Pt₂Ge in #194 by DFT (PBEsol) → volume 15.2 Å³ per atom
Sr₃AsSb in #221 by BLYP → volume 41.4 Å³ per atom
Cd3Hg3S5Se in P3m1 by DFT (PBEsol) → volume 25.7 Å³ per atom
AgCu₂Sn in #25 by DFT (PBE) → volume 16.6 Å³ per atom
Cu3Zn2S5 in I4/mmm by DFT (PBEsol) → volume 14.6 Å³ per atom
HgInAl in F-43m by SCAN → volume 23.0 Å³ per atom
HfTiV₂N₄ in #10, under biaxial strain of +2% in the (001) plane by DFT (PBEsol) → volume 9.6 Å³ per atom
Ge3SSeTe in P3m1 by WC → volume 22.4 Å³ per atom
PdPtNi2 in R-3m by PET-OMat-S (machine-learned potential) → volume 13.4 Å³ per atom
Fe₃Co₃Ni₂ in #47, external pressure of 2 GPa by DFT (PBEsol) → volume 10.6 Å³ per atom
vacancy-ordered double perovskite Rb₂SnCl₆ in #225, uniaxial strain ∥ [110]: +3% by DFT (PBEsol) → volume 29.0 Å³ per atom; vs measured: unstrained Rb2SnCl6 (Fm-3m): volume 28.94 Å³/atom (diffraction)
VBrCl in Cm, +0.5% uniaxial strain along [100] by PBE+D3(BJ) → volume 22.3 Å³ per atom
Be₂Zn₂STe₃ in #8, under biaxial strain of +2% in the (001) plane by MACE-MPA-0 (machine-learned potential) → volume 24.2 Å³ per atom
W₂Mo₂S₇Se in #8, under biaxial strain of -2.4% in the (100) plane by PET-OMat-S+D3(BJ) (machine-learned potential) → volume 17.2 Å³ per atom
WMoS₃Se in #8, under biaxial strain of -3% in the (100) plane by PET-MAD-S 1.6+D3(BJ) (machine-learned potential) → volume 17.6 Å³ per atom
YScAl₂N₄ in #10, under biaxial strain of -0.5% in the (001) plane by optB88-vdW → volume 10.7 Å³ per atom